Simulation summary

compound  space group  case  lab value  method  remark  result
BaNi2P2  I4/mmm  -  -  PET-OMAD-S (machine-learned potential)  -  atomic volume 17.8 Å3/atom
orthorhombic Ti$_{2}$HfSiO$_{8}$  No. 25  -  -  PBEsol  -  volumetric mass density 5.244 g/cm^3; mean nearest-neighbour distance 1.877 Å; a-axis length 3.732 Å; b-axis lattice constant 3.736 Å; lattice parameter c 9.773 Å; average distance from the Si site to its 6 nearest neighbors 1.837 Å
monoclinic RuPd$_{3}$Pt$_{2}$Si$_{3}$  No. 6  -2.25% [100] uniaxial strain, lateral dimensions fixed  -  r2SCAN  doubtful  E$_{strain}$ 6.774 meV/atom
cubic WFeSr$_{2}$O$_{6}$  No. 225  -  WFeSr2O6 (P21/c): volume 12.57 Å³/atom (diffraction)  PET-OMat-S (machine-learned potential)  -  atomic volume 12.9 Å3/atom
MgCd2PAs  P3m1  +2.4% uniaxial strain along [11-20]  -  PBEsol  without LO-TO splitting  highest Γ-point phonon frequency 218 cm⁻¹
cubic ZrSe$_{2}$  No. 225  -  -  vdW-DF-cx  doubtful  D(E) averaged from about 0.2 eV below to about 0.2 eV above E$_{F}$ 0.486 states/eV per atom
SrSi6N8  Imm2  +1.5% shear strain between [001] and [100]  -  PET-OMat-S (machine-learned potential)  -  E$_{strain}$ 1.100 meV/atom; σ$_{shear}$ 1.867 GPa
monoclinic Ru$_{6}$Ta$_{5}$Ti  No. 10  pressurized to 12 GPa  -  r2SCAN  -  a-axis length 5.342 Å; b-axis lattice constant 4.299 Å; lattice parameter c 7.838 Å; volumetric mass density 14.46 g/cm^3; mean nearest-neighbour distance 2.607 Å
orthorhombic Mo$_{2}$WSi$_{6}$  No. 21  -0.8% uniaxial deformation along [001]  -  r2SCAN  -  E$_{strain}$ 1.054 meV/atom; uniaxial stress (tension positive) -3.108 GPa
Cs2NaCl3  P-3m1  -  -  PBE  doubtful; without LO-TO splitting  highest Γ-point phonon frequency 363 cm⁻¹
LuNi2B2Ge  I4/mmm  -  -  MACE-MPA-0 (machine-learned potential)  doubtful: it relaxed to a cell whose proportions differ from the given one's by over 8%  lowest Γ-point phonon frequency excluding acoustic modes (imaginary reported as negative) -86.79 cm⁻¹
CsCl-type AgBr  -  -  -  PET-MAD-S 1.6 (machine-learned potential)  -  elastic stiffness constant C$_{11}$ 89.88 GPa; elastic stiffness constant C$_{12}$ 18.08 GPa; elastic stiffness constant C$_{44}$ -12.32 GPa